First-principles data

Formula  Symmetry  Case  Method  Result  measured
Pb3S2Te  I4/mmm  -  LDA  lattice constant a 4.282 Å; lattice constant c 18.02 Å; density 8.177 g/cm³; mean distance to the nearest neighbour 2.916 Å; shortest distance from Pb to its first shell of neighbours 2.869 Å; longest distance from Pb to its first shell of neighbours 3.149 Å  -
RbLiTe2 (rubidium lithium telluride)  P63/mmc  -  HSE06  calculated band gap 0.76 eV  -
Mo2N  I41/amd  +1.5% biaxial strain in the (001) plane  PET-OMAD-S (machine-learned potential)  energy relative to the unstrained cell 7.708 meV/atom; mean in-plane stress, positive in tension 6.994 GPa  -
η2-AlCu  C2/m  +1% biaxial strain in the (001) plane  PET-OMAD-S (machine-learned potential)  energy relative to the unstrained cell 1.738 meV/atom; mean in-plane stress, positive in tension 2.020 GPa  -
NiAs-type MoN  P63/mmc  +2.25% biaxial strain in the (0001) plane  r2SCAN  volume 10.3 Å³/atom  unstrained MoN (P63mc): volume 10.01 Å³/atom (diffraction)
Sc2MnFeSi2 (scandium manganese iron silicide)  P-4m2  -  PBEsol  energy of formation -0.69 eV/atom  -
CrNbN2 (chromium niobium nitride)  P4/mmm  -  MACE-MPA-0 (machine-learned potential)  volume 10.0 Å³/atom  -
In5GaSe5S  P3m1  uniaxial [1-100] strain of +1.5%  SevenNet-l3i5+D3(BJ) (machine-learned potential)  volume 28.4 Å³/atom  -
monoclinic ZrO2  P21/c  -  PW91  calculated band gap 3.66 eV  band gap 5.5 eV
ScAlCO  R-3m  -  r2SCAN  energy of formation -1.97 eV/atom  -
intermetallic IrCu2Sn  R3m  at 2.5 GPa  r2SCAN  lattice constant a 4.288 Å; lattice constant c 21.45 Å; density 12.78 g/cm³; mean distance to the nearest neighbour 2.582 Å; mean distance from the Sn site to its first shell of neighbours 2.745 Å  -
YAu  Pm-3m  on the lattice of YCu  PBE  density of states within about 0.2 eV of the Fermi level 0.619 states/eV per atom; mean Fermi velocity 6.150 10⁵ m/s; Drude plasma energy (mean over directions) 5.640 eV; resistivity times mean free path, ρλ (mean over directions) 10.79 10⁻¹⁶ Ω m²  -
Ge2Bi2Te5  R3m  uniaxial [1-100] strain of -1.5%  LDA  energy relative to the unstrained cell 1.359 meV/atom; uniaxial stress, positive in tension -0.963 GPa  -
AlCl3  R-3  -  rVV10  density 2.477 g/cm³; mean distance to the nearest neighbour 2.347 Å; lattice constant a 5.979 Å; lattice constant c 17.32 Å; mean distance from the Al site to its 6 nearest neighbours 2.348 Å  AlCl3 (hexagonal): density 2.44 g/cm³ (298 K)
V2Ti2S7Se  P3m1  -  PBE+D3(BJ)  volume 17.4 Å³/atom  -
BiSb3Se4Te2  -  sheet, +1.6% biaxial strain in its plane  PBE  electron affinity 4.95 eV  -